HfTaNbC3 (hafnium tantalum niobium carbide) (Imm2, no. 44) / PET-OMat-S (machine-learned potential) / volume 11.7 A^3/atom
Zr2Ti3Nb (P-6m2) / DFT (r2SCAN) / volume 19.1 A^3/atom
zinc aluminate spinel (Fd-3m, no. 227) / DFT (PBEsol) / volume 9.5 A^3/atom; vs expt.: volume 9.44 Å³/atom (diffraction)
scandium tantalate (P21, no. 4) / MACE-MPA-0 (machine-learned potential) / volume 11.2 A^3/atom
GaAlB2N4 (P3m1) / DFT (PBE) / volume 8.6 A^3/atom
VTaNbC3 (vanadium tantalum niobium carbide) (Imm2, no. 44) / DFT (PBEsol) / volume 10.3 A^3/atom
fluorite-type barium chloride / PET-MAD-S 1.6 (machine-learned potential) / volume 32.9 A^3/atom; vs expt.: volume 32.95 Å³/atom (diffraction)
Sr-Al compound SrAl4 (I4/mmm, no. 139) / PET-MAD-S 1.6 (machine-learned potential) / volume 22.2 A^3/atom
InBr (Cmcm) / DFT (PBE) / volume 34.2 A^3/atom; vs expt.: volume 32.67 Å³/atom (diffraction)
Be6ZnCdO8 (beryllium zinc cadmium oxide) (Imm2, no. 44) / MACE-MPA-0+D3(BJ) (machine-learned potential) / volume 9.0 A^3/atom
fcc Ir (Fm-3m) / PW91 / volume 14.6 A^3/atom; vs expt.: volume 14.15 Å³/atom (diffraction)
MgZn3O4 (magnesium zinc oxide) (P-43m, no. 215) / DFT (PBE) / volume 12.3 A^3/atom
CoNiGeSi (Pmm2) / PET-OMat-S (machine-learned potential) (remark: doubtful: it relaxed to a cell whose proportions differ from the given one's by over 8%) / volume 12.3 A^3/atom
Hf-W-Fe compound HfWFe4 (P63mc, no. 186) / DFT (PBEsol) (remark: doubtful) / volume 12.4 A^3/atom
Si3GeSn2 (I-4m2) / PET-MAD-S 1.6 (machine-learned potential) / volume 25.3 A^3/atom
Co3Ni3Sn4Te2S2 (Cm, no. 8) / SevenNet-l3i5 (machine-learned potential) (remark: doubtful: it relaxed to a cell whose proportions differ from the given one's by over 8%) / volume 18.3 A^3/atom